Computed values

AgNiP (P4/nmm), on the lattice of MgNiP | r2SCAN | resistivity times mean free path, ρλ (along c): 10.76 10⁻¹⁶ Ω m²
ScPdSi (P63/mmc) | PBEsol | resistivity times mean free path, ρλ (along c): 6.315 10⁻¹⁶ Ω m² | Poisson's ratio (Hill average): 0.296 | longitudinal speed of sound in a polycrystal: 5.923 km/s | transverse speed of sound in a polycrystal: 3.186 km/s | elastic Debye temperature: 419.9 K [experiment: ScPdSi (orthorhombic TiNiSi type, Pnma): Debye temperature = 354 K (calorimetric, heat capacity)]
tetragonal TiRhCuSi2 (I-4m2), using the ZrRhCuSi2 cell parameters | r2SCAN | resistivity times mean free path, ρλ (along c): 12.93 10⁻¹⁶ Ω m²
rutile IrO2 | PBEsol | resistivity times mean free path, ρλ (along c): 15.18 10⁻¹⁶ Ω m²
tetragonal Sc3Pt2Ga (P4/mmm) | r2SCAN | resistivity times mean free path, ρλ (along c): 24.59 10⁻¹⁶ Ω m²
LiAuTe2 (P3m1) | PBEsol | resistivity times mean free path, ρλ (along c): 277.2 10⁻¹⁶ Ω m²
hexagonal W2P3 (P-6m2) | PBEsol (remark: doubtful) | resistivity times mean free path, ρλ (along c): 37.53 10⁻¹⁶ Ω m²
tetragonal HfNi2Si2 (I4/mmm) | PBEsol | resistivity times mean free path, ρλ (along c): 7.106 10⁻¹⁶ Ω m²